Simulation summary

Compound & Space group & System & Theory & Remark & Result & measured \\
\hline
Al & Fm$\bar{3}$m, No. 225 & - & EAM (force field) & - & Voigt–Reuss–Hill shear modulus 29.43 GPa; polycrystalline Young's modulus (Hill) 78.43 GPa; C$_{11}$ 112.7 GPa; C$_{12}$ 60.75 GPa; C$_{44}$ 32.00 GPa; ν (Hill average) 0.333 & shear modulus 26 GPa (typical value), Young's modulus 70 GPa (fcc), C11 107 GPa (cubic, single crystal, 298 K), C12 61 GPa (fcc, single crystal, 298 K), C44 28.34 GPa (single crystal, 298 K), Poisson's ratio 0.355 (polycrystal, rolled) \\
oP10-B$_4$Fe(010) surface & - & 5.3 Å thin film & WC & - & magnetic moment per atom 0.1 μB per atom & - \\
Nb$_3$P$_4$Ta & C2, No. 5 & - & r2SCAN+rVV10 & doubtful: it includes the strain energy of another functional's geometry & NbP–TaP mixing energy (I41md endmembers as reference) -1.665 meV per atom & - \\
GeSi$_2$ & P3m1, No. 156 & neutral Ge vacancy (VGe) (site 2 of 2), germanium-rich, 24 atoms/cell & RPBE & doubtful: it includes the strain energy of another functional's geometry & ΔE$_f$ 2.1 eV & - \\
Mo$_2$Se$_8$TaW & Pmm2, No. 25 & neutral W-on-Mo antisite (WMo) (site 2 of 2), simulation box of 24 atoms & optB88-vdW & doubtful & N(E) within ~0.4 eV of E$_F$ 0.273 states/eV per atom & - \\
rutile O$_2$Sn(100) surface & - & 11.9 Å thin film & revPBE & - & IP 7.7 eV & O2Sn (rutile, P42/mnm): ionisation energy 8.5 eV \\
Bi$_2$LaPb & P4/mmm, No. 123 & - & GGA-PBEsol & - & N(E) within ~0.4 eV of E$_F$ 0.612 states/eV per atom; highest Gamma-point phonon wavenumber of the calculated cell 110.2 cm^-1 & - \\
Nb$_2$S$_5$Te$_3$W$_2$ & Cm, No. 8 & - & r2SCAN+D3(BJ) & doubtful & N(E) within ~0.4 eV of E$_F$ 0.448 states/eV per atom & - \\
Ir$_3$V(111) surface & Pm$\bar{3}$m, No. 221 & 6.6 Å thin film & GGA-PBEsol & - & N(E) within ~0.2 eV of E$_F$ 1.013 states/eV per atom & - \\
CGe$_2$Si$_3$ & Cm, No. 8 & C-site B (BC) (site 2 of 2), B doping level: 25% & GGA-PBEsol & - & unit-cell parameter a 12.26 Å; lattice constant b 3.582 Å; lattice parameter c 10.42 Å; doped-site bond distance d$_{avg}$, averaged over the 4 nearest neighbours 2.063 Å; relative variation of the volume per atom 1.029 % & - \\
Al$_2$CoCuRu$_2$ & Cmmm, No. 65 & - & MACE-MPA-0 (machine-learned potential) & - & Voigt–Reuss–Hill shear modulus 91.87 GPa; polycrystalline Young's modulus (Hill) 235.8 GPa; ν (Hill average) 0.284; longitudinal wave velocity of the polycrystalline aggregate 6.123 km/s; v$_t$ (polycrystal) 3.365 km/s; θ$_D$^el 476.0 K & - \\
NaYS2 & R-3m & (11-20) surface, 9.8 Å film & rSCAN & - & IP 5.0 eV & - \\
Pb$_2$Se$_2$SnTe & Imm2, No. 44 & - & r²SCAN & doubtful: it includes the strain energy of another functional's geometry & heat of formation -0.5 eV/atom & - \\
A-type O$_3$Sc$_2$(10$\bar{1}$1) surface & - & 10.3 Å thin film & r²SCAN & - & IP 3.6 eV & - \\
Sc2AlGaO6 & R3 & - & GGA-PBE & - & heat of formation -2.9 eV/atom & - \\
AgLiTa$_2$Te$_6$ & C2/m, No. 12 & neutral Te vacancy (VTe) (next to 2 Li, 3 Ta and 7 Te), 30-atom supercell, referenced to the pure elements & r²SCAN & doubtful: it includes the strain energy of another functional's geometry & ΔE$_f$ 1.5 eV & - \\
HfO$_8$TiV$_2$ & C222, No. 21 & - & AM05 & - & N(E) within ~0.4 eV of E$_F$ 0.433 states/eV per atom; spin polarization around the Fermi energy 87.68 %; maximum spin magnetic moment on a single atom 0.954 μ_B & - \\
B$_2$FeNi(010) surface & P2$_1$/m, No. 11 & 9.0 Å thin film & WC & doubtful: it includes the strain energy of another functional's geometry & surface energy γ 3.2 J/m^2 & - \\
MoS$_3$Se$_3$W$_2$ & Cm, No. 8 & isolated sheet, 1-layer-thick film & PBE+D3(BJ) & - & cleaving energy 0.5 J/m^2 & - \\
Ru & - & (0001) film, about 11 Å thick, with Ir for the outermost Ru & BLYP & - & N(E) within ~0.2 eV of E$_F$ 1.173 states/eV per atom & - \\
HfWO4 & Cmmm & - & GGA-PBE & without LO-TO splitting & top zone-centre optical mode 743 cm^-1 & - \\
AlIn$_{2}$GaN$_{4}$ & P-42m, tetragonal & - & DFT-LDA & - & bulk modulus B$_0$ 170 GPa & - \\
alpha-NiS & P63/mmc & - & GGA-PBEsol & - & unit-cell parameter a 3.406 Å; lattice parameter c 5.075 Å & a = 9.616 Å (hexagonal) \\
O$_4$SiTi(100) surface & Cmmm, No. 65 & 9.4 Å thin film & GGA-PBEsol & - & electron affinity χ 6.9 eV & - \\